DFT results

We ran SevenNet-l3i5 (machine-learned potential) on ZrMoN₂ in R3̄m, #166 and found that its wavenumber of the lowest-lying optical phonon at the Brillouin zone centre (negative if imaginary) is -182.2 cm^-1.

We ran DFT (PBEsol) on ordered In₀.₂₅Ga₀.₂₅Al₀.₅Sb in P1, #1 (46% unlike-species pairs, Cm ordering) and found that its volume per atom is 30 Å³ per atom.

We ran RPBE on Zr₃Si₅C₈ in P3m1, #156 (uniaxial strain ε = -1% along [0001]) and found that its calculated smallest valence-to-conduction band gap at the same k-point is 0.922 eV.

We ran Stillinger-Weber (force field) on Cd2Zn6S5Se3 in P3m1 (+1% biaxial strain in the (11-20) plane) and found that its strain energy is 1.801 meV/atom and its ⟨σ_∥⟩ (tension positive) is 1.285 GPa.

We ran DFT (PBEsol) on MoSiC₂ in P3m1, #156 (under 8 GPa) and found that its unit-cell parameter a is 3.061 angstrom, its c is 21.67 angstrom, its crystallographic density D_x is 5.594 g/cm3, its average nearest-neighbor distance is 1.912 angstrom and its mean distance d_avg of the 4 nearest atoms from the Mo site is 2.002 angstrom.

We ran PET-OMat-S (machine-learned potential) on ZrSn₃S₈ in R3̄m, #166 (uniaxial strain ε = -1% along [0001]) and found that its volume per atom is 24 Å³ per atom.

We ran DFT (PBEsol) on calcite-type iron(III) borate (in the ferromagnetic phase) and found that its average DOS within approximately ±0.2 eV of the Fermi level is 0.393 states/eV per atom, its spin polarization near the Fermi level is -23.78 % and its largest atomic spin magnetic moment is 3.848 μ_B. As measured, FeBO3 (R-3c) has an ordered moment of 4.7 μB (for Fe, at 77 K).

We ran BLYP+D3(BJ) on ordered SnS₁.₅Se₀.₅ in Cm, #8 (+1.2% biaxial strain parallel to (100)) (remark: doubtful) and found that its directionally averaged hole effective mass (harmonic mean) is 0.998 m_e.

When ordered LiBr₀.₇₅Cl₀.₂₅ in Pm3̄m, #221 (+2.25% shear, axes [001] and [110]) is calculated with r2SCAN meta-GGA, the calculated band gap E_g is 6.1 eV.

When RbCaBr₂I in Pmma, #51 is calculated with DFT (PBE), the effective mass of electrons is 0.35 m_e.

We ran DFT-LDA on FeMoPBi in P3m1, #156 and found that its net magnetization is 0.0 μB per atom.

We ran DFT-LDA on a sheet of PbSnO2 (+0.5% uniaxial strain in its plane, at right angles to a shortest lattice vector) and found that its E_vac − E_VBM is 5.0 eV.